Calculated properties

- CuPt-ordered In0.5Ga0.5Sb (R3m), -0.75% biaxial strain in the (0001) plane: DFT-r2SCAN lowest Γ-point phonon frequency excluding acoustic modes (imaginary reported as negative) 42.19 cm-1
- TaVCrC (P-3m1): LAK (remark: doubtful: it includes the strain energy of another functional's geometry) formation energy per atom 0.07 eV per atom
- ScInO3 (R3c): MACE-MPA-0+D3(BJ) (machine-learned potential) (remark: without LO-TO splitting) ω_max(Γ) 623 cm-1
- layered hexagonal scandium nitride: DFT-PBE volume per atom 13.5 Å^3/atom [expt.: ScN (Fm-3m): volume = 10.94 Å³/atom (diffraction)]
- strontium magnesium fluoride (SrMgF4) (Pmn2_1): DFT-PBE calculated VBM–CBM gap 6.05 eV
- K2AgCrF6 (Fm-3m): PBE+U volume per atom 16.4 Å^3/atom
- Hg3S2Te (P3m1), on the lattice of Cd3S2Te: DFT-PBE (remark: without LO-TO splitting) ω_max(Γ) 260 cm-1
- ZrGeSiO6 (P2): DFT-HSE06 calculated VBM–CBM gap 6.13 eV
- ordered Zr0.5Ti0.5O2 (P2_1/m), at 9 GPa: DFT-PBEsol volume per atom 10.2 Å^3/atom
- Au3Ge (Fm-3m): revTPSS electronic DOS in a window of about ±0.2 eV centered on the Fermi energy 0.190 states/eV per atom, average vF 11.53 10⁵ m/s
- TaCrN2 (P3m1), no spin: WC (remark: doubtful: it includes the strain energy of another functional's geometry) energy relative to the FM-initialized state 68.97 meV per Cr atom
- titanium tetrachloride (TiCl4) (P2/c), on the lattice of HfCl4: PBE+D3(BJ) (remark: doubtful) effective mass of electrons 6.37 m₀